Calculated properties

With r2SCAN, we obtain for YTh3As4 (yttrium thorium arsenide) (space group Pm-3m, No. 221) a formation energy of -1.65 eV/atom.
With PBE, we obtain for NaGaSe2 (sodium gallium selenide) (space group Pna21, No. 33) a density of 3.70 g/cm³, an energy above competing phases of 8 meV/atom and a cohesive energy of 3.09 eV/atom.
With HSE06, we obtain for MnBO3 (space group C2/c, No. 15) a magnetic moment of 0.00 μB/atom.
Experimentally, Y2O3 (Ia-3) has a volume of 14.90 Å³/atom (295 K, diffraction). Experimentally, Y2O3 (cubic, Ia-3) has a formation enthalpy of -1905 kJ/mol, or -3.949 eV/atom (298 K). With PBEsol, we obtain for Y2O3 (space group R-3c) (compare: structure) a volume in PBEsol of 14.28 Å³ per atom and a formation energy in PBEsol of -3.605 eV per atom.
Calculations on CaScPd6Ge (calcium scandium palladium germanide) (space group R-3m, No. 166) (no spin) with r2SCAN yield a density of 8.43 g/cm³, a cohesive energy of 4.55 eV/atom and a states at Fermi level of 0.253 per eV per atom.
Calculations on Li2BaTe2 (lithium barium telluride) (space group P-3m1, No. 164) with r2SCAN yield a formation energy of -1.55 eV/atom.
Calculations on GaP3O9 (space group Cc, No. 9) with r2SCAN yield a magnetic moment of 0.00 μB/atom.
Calculations on ReMn5H3 (space group P31m) with PBE yield a magnetic moment of 0.01 μB/atom.
Calculations on LiFeVO4 (lithium iron vanadium oxide) (space group Cmcm, No. 63) with r2SCAN yield a density of 3.90 g/cm³, an energy above competing phases of 49 meV/atom and a cohesive energy of 5.41 eV/atom.
With HSE06, we obtain for Rb2LiYF6 (rubidium lithium yttrium fluoride) (space group Fm-3m, No. 225) a calculated least direct gap of 9.34 eV.
With r²SCAN+rVV10, we obtain for Fe2OBr2F (space group P-1) a calculated band gap of 0.74 eV.
Calculations on Na2SbAsSe4 (space group P1, No. 1) with r2SCAN yield a magnetic moment of 0.00 μB/atom.
Calculations on LiBaP7 (space group Ama2) with r2SCAN yield a density of 2.73 g/cm³, an energy above competing phases of 39 meV/atom and a cohesive energy of 3.55 eV/atom.
With rev-vdW-DF2, we obtain for half-Heusler LiMgSb (space group F-43m, No. 216) a magnetic moment of 0.00 μB/atom.
Calculations on RbXeF5 (space group Cmcm, No. 63) with HSE06 yield a calculated band gap of 5.39 eV.
With r²SCAN+rVV10, we obtain for MoSi3N4F4 (space group R3m, No. 160) a magnetic moment of 0.00 μB/atom.